DFT results

At the DFT (PBEsol) level, zinc monoselenide (ε_biax = +2% in the (001) plane) shows a calculated Eg^dir of 1.068 eV. Measurements on unstrained ZnSe (zincblende, F-43m) find a band gap of 2.67 eV.

According to DFT (PBEsol), hexagonal VMo2N3 [P-6m2] (+2.4% (11-20) biaxial strain, out-of-plane dimension fixed) has a DOS near EF (about ±0.4 eV) of 0.520 states/eV per atom, a ΔE vs. the undeformed cell of 29.23 meV per atom and a mean in-plane normal stress in the tension-positive convention of 20.14 GPa.

According to DFT (PBE), cubic BaSrHfSnO6 [F-43m] (remark: doubtful: it includes the strain energy of another functional's geometry) has a ΔHf of -2.8 eV per atom.

At the DFT (PBE) level, tetragonal Pb3Ti2SiO9 [P4/mmm] shows a calculated Eg of 1.2 eV.

According to GLLB-SC, Ge3Si5 [P3m1] (-1.5% biaxial strain in the (0001) plane) has a calculated Eg of 0.6 eV.

According to SevenNet-0 (machine-learned potential), tetragonal Sr2SnTiO6 [P4/mmm] has an average volume per atom of 13 A^3/atom.

According to DFT (PBEsol), monoclinic ordered Ge0.5Sn0.5O [P2_1/m] has an average Ge-site bond length (4 nearest neighbors) of 2.059 Å.

At the DFT (PBEsol) level, rhombohedral ScInAl2O6 [R3] (ε_biax = -1% in the (11-20) plane) shows an average volume per atom of 10 A^3/atom.

At the PBE+D3(BJ) level, rhombohedral Mg2PI [R3m] shows a c33 of 36.57 GPa and a c44 of 5.62 GPa.

At the DFT (r2SCAN) level, Hf3TiAl2C2 [P-3m1] (P-3m1 order with 0% unlike pairs) shows a ΔHf of -0.8 eV per atom.

At the DFT (PBE) level, MnTiO3 [R3c] (+3% biaxial strain in the (0001) plane) (remark: doubtful) shows a harmonic mean of the directional hole effective masses of 4.945 m_e.

At the DFT (PBEsol) level, tetragonal ordered Si0.25Ge0.75 [P-4m2] (ε_biax = -3% in the (001) plane) shows an average volume per atom of 21 A^3/atom.

According to DFT (PBE), monoclinic ordered InAs0.25P0.75 [Cm] (Cm ordering, 46% unlike pairs) has a density of 4.796 g/cm^3, a ⟨dNN⟩ of 2.589 Å, a length of lattice vector a of 13.93 Å, a lattice constant b of 8.485 Å, a length of lattice vector c of 10.12 Å and a β angle of the conventional unit cell of 133.4 deg.

At the DFT (PBEsol) level, V2Nb [P-3m1] shows a DOS near EF (about ±0.2 eV) of 1.671 states/eV per atom.

At the DFT (PBE) level, cubic LuYOsMg [F-43m] shows a DOS near EF (about ±0.2 eV) of 0.629 states/eV per atom and a Fermi-surface average of vF of 4.321 10⁵ m/s.

At the DFT (PBE) level, an ultrathin sheet of niobium(IV) selenide (ε_biax = -1.2% in plane) shows a work function Φ of 5.5 eV.

According to r2SCAN+rVV10, monoclinic Mg4HfTiO8 [C2/m] has a ΔHf of -3.2 eV per atom.

According to DFT (LDA), tetragonal CsBr2F [P4/mmm] has a ΔHf of -1.7 eV per atom.

According to HSE03, hexagonal K3Mo2O7Cl [P6_3/mmc] has a calculated Eg^dir of 4.366 eV.

According to PET-OMat-S (machine-learned potential), anatase titanium(IV) oxide ([100]–[001] shear strain: +4.5%) (remark: without LO-TO splitting) has a highest optical phonon frequency at Γ of 611 1/cm. Experimentally, unstrained TiO2 (anatase, I41/amd) has a highest zone-centre phonon of 639 cm⁻¹ (powder, Raman).

At the DFT (PBE) level, γ-tellurium(IV) oxide (ε_biax = +0.75% in the (001) plane) shows a ΔE vs. the undeformed cell of 0.015 meV per atom and a mean in-plane normal stress in the tension-positive convention of 0.269 GPa.

At the DFT (PBEsol) level, orthorhombic RbNbSe3 [Amm2] shows a bulk modulus of 34 GPa.

According to DFT (LDA), hexagonal ordered W0.5Mo0.5S2 [P-6m2] (in the unit cell of WVS4) has a calculated Eg of 0.6 eV. Measurements on unstrained W0.5Mo0.5S2 (alloy, P63/mmc) find a band gap of 1.4 eV (photoluminescence at ambient conditions).

According to DFT (PBE), V6AlSb [Pm-3] has a ΔHf of -0.2 eV per atom.

At the DFT (r2SCAN) level, MoPt2-type VPt2 (ε_biax = -1.2% in the (100) plane) shows a longest V–neighbour distance in the first coordination sphere of 2.809 Å and a strain perpendicular to the (100) plane of 0.881 %.

According to HSE06@PBE, an ultrathin sheet of MoSSe (ε_biax = +2% in plane) (remark: doubtful) has a VBM depth below vacuum of 5.3 eV.

At the DFT (LDA) level, HgZnTe2 [P3m1] (-0.75% biaxial strain in the (0001) plane) (remark: doubtful: the gap is so narrow that the bands may be crossed or inverted) shows a calculated Eg^dir of 0.140 eV.

At the DFT (PBEsol) level, hexagonal CSiO4 [P-6m2] (remark: without LO-TO splitting) shows a highest optical phonon frequency at Γ of 1333 1/cm.

At the DFT (PBE) level, cubic scandium(II) iodide [Fm-3m] shows a DOS near EF (about ±0.2 eV) of 1.964 states/eV per atom and a Fermi-surface average of vF of 1.340 10⁵ m/s.

At the DFT (LDA) level, rhombohedral elemental antimony [R-3m] (remark: doubtful: it includes the strain energy of another functional's geometry) shows a total-energy difference E − E_R-3m of -8.94 meV per atom.

At the DFT (PBEsol) level, CaTaFe4 [F-43m] (+3% biaxial strain in the (001) plane, other dimensions held) shows a DOS near EF (about ±0.2 eV) of 0.682 states/eV per atom, a spin polarization ratio near the Fermi energy of 8.96 %, a maximum atom-resolved spin moment of 1.870 Bohr magnetons and a mean in-plane normal stress in the tension-positive convention of 8.566 GPa.

According to DFT (PBE), cubic KLiVF6 [F-43m] has a DOS near EF (about ±0.2 eV) of 0.804 states/eV per atom, a spin polarization ratio near the Fermi energy of 100 % and a maximum atom-resolved spin moment of 1.055 Bohr magnetons.